C21H18O7 (P1): calculated and measured properties

Volume
- calculated, r²SCAN+rVV10: 9.01 Å³/atom
- measured: 10.02 Å³/atom (293 K, diffraction)